Simulation summary

Compound	Space group	System	lab value	Functional	Remark	Result
tetragonal Ru₂LiO₆ (100) surface	P4₂/mnm	-	-	r²SCAN	-	surface formation energy 0.67 J/m2
cubic Cr₄AlAgSe₈	F4̄3m	-	-	r²SCAN	-	Wulff shape elongation 1; flatness of the minimum-surface-energy crystal shape 1; dominant facet family's share of the equilibrium crystal shape (ECS) area 62 %; ⟨γ⟩_Wulff 0.59 J/m2; formation energy of a 5 nm nanoparticle -0.721 eV atom⁻¹; ECS sphericity 0.94
tetragonal SnZnCuAgTe₄	I4̄	-	-	HSE06	-	calculated minimum vertical gap between the valence and conduction bands 0.44 eV; calculated energy gap including spin-orbit interaction 0.20 eV
monoclinic Nb₄Bi₅NaO₁₈	Cm	-	Na0.5Bi2.5Nb2O9 (alloy, Aurivillius, Cmc21): optical gap = 3.46 eV (ceramic, 298 K, Tauc-Lorentz gap, spectroscopic ellipsometry)	HSE06	-	calculated minimum vertical gap between the valence and conduction bands 4.14 eV
rhombohedral Ti₄N₃ (101̄7) surface	R3̄m	-	-	r²SCAN	-	ΔE_H* (r2SCAN) -1.44 eV
Pb15Zr16MoO48	P1	-	-	r²SCAN	the magnetic order is undecided	maximum atomic magnetic moment μ_max 2.11 μB; saturation magnetisation μ_0M_s 0.04 T; energy of the lowest non-ferromagnetic order relative to the ferromagnetic state -1 meV per magnetic atom
Li2ZnSnS4	I-4	-	Li2ZnSnS4 (Pc): band gap = 2.87 eV (powder, diffuse reflectance)	HSE06	-	calculated bandgap energy 3.33 eV
orthorhombic Rb₂TiO₈P₂	Pnma	-	-	r²SCAN	-	net magnetic moment μ 0.00 μ_B/atom
orthorhombic Ni₃LaGe₂ (101) surface	Imma	-	-	r²SCAN	on (101), next to Ni	activation barrier Ea for H₂(ads) dissociation calculated with the r2SCAN functional 0.07 eV; transition-state energy ETS for dissociative adsorption of H₂ (r²SCAN) -0.09 eV
monoclinic Ga₄Mn₁₃Ge₂Sb₂O₂₈	C2/m	-	-	r2SCAN+U	-	ΔHf -2.04 eV atom⁻¹
tetragonal Cd₂GeSiAs₄	I4̄	-	-	HSE06	-	calculated minimum vertical gap between the valence and conduction bands 1.01 eV
CdBe4Te5	I-4m2	Cu on Cd's site	-	the study of a defect (r2SCAN+rVV10, against HSE06's band edges, with one trapped carrier's self-interaction removed)	-	defect formation energy for a midgap Fermi level, minimized over the allowed atomic chemical potentials -0.60 eV
MnPd3Pt4	I4/mmm	-	-	r²SCAN	-	V/N 15.0 Å3/atom
Aurivillius-phase SrBi2Ta2O9	Cmc21	Cr on Bi's site	-	r2SCAN, against HSE06's band edges	-	EC − ED 2.05 eV; ionization energy of the deepest defect level, measured from the nearer band edge 1.70 eV
monoclinic Hf₈C₃N₂ (221) surface	C2/m	-	-	r²SCAN	-	r2SCAN E_ads(H₂, molecular) -0.22 eV
orthorhombic germanium diselenide (GeSe₂)	Fdd2	substitutional Sb impurity at the Ge site (SbGe)	-	the study of a defect (r2SCAN+rVV10, against HSE06's band edges)	-	defect formation energy for a midgap Fermi level, minimized over the allowed atomic chemical potentials 0.75 eV; formation energy of the defect on its preferred site (Fermi level at midgap, most favourable chemical potentials) 0.75 eV